crystal	space group	method	spin magnetisation [T]	observed
Cr2AlS4	#227	r²SCAN + SOC	0.63	-
Fe4VNb	#216	r²SCAN + SOC	0.81	-
IrMnCrV	#216	r²SCAN + SOC	0.63	-
CrAl7	Fm-3m	r²SCAN + SOC	0.33	-
Ni6GaGe	Fm-3m	r²SCAN + SOC	0.17	-
LaMn2Al3	P6/mmm	r²SCAN + SOC	0.74	-
AlFe5Zr4	#123	r²SCAN + SOC	0.19	-
ScFe4Al8	I4/mmm	r²SCAN + SOC	0.43	-
ZnMn6Ge6	#191	r²SCAN + SOC	0.91	-
ZnCuCoMn	#216	r²SCAN + SOC	1.21	-
Cr5LiTe8	#216	r²SCAN + SOC	0.47	-
Fe2W	#227	r²SCAN + SOC	1.50	-
Cs2VO8P2	#62	r²SCAN + SOC	0.05	-
MoTaMgO6	#102	r²SCAN + SOC	0.12	-
AgMnZr2	#123	r²SCAN + SOC	0.30	-
Fe2MnAl	P4/mmm	r²SCAN + SOC	0.87	Fe2MnAl (Fm-3m): saturation moment per atom 0.395 μB (magnetization)
Al2Fe6B	#225	r²SCAN + SOC	1.59	-
CoTeSe	#198	r²SCAN + SOC	0.20	-
Zn3Co4	#139	r²SCAN + SOC	0.93	-
UMnBaO6	#149	r²SCAN + SOC	0.25	-
AlCo3Y2	#194	r²SCAN + SOC	0.46	-
Fe10Mo2Y	#71	r²SCAN + SOC	1.52	Fe10Mo2Y (ThMn12 type, I4/mmm): saturation moment per atom 1 μB (4.2 K)
Mn3Si	Fm-3m	r²SCAN + SOC	0.26	-
CuEuTeF	#129	r²SCAN + SOC	1.01	-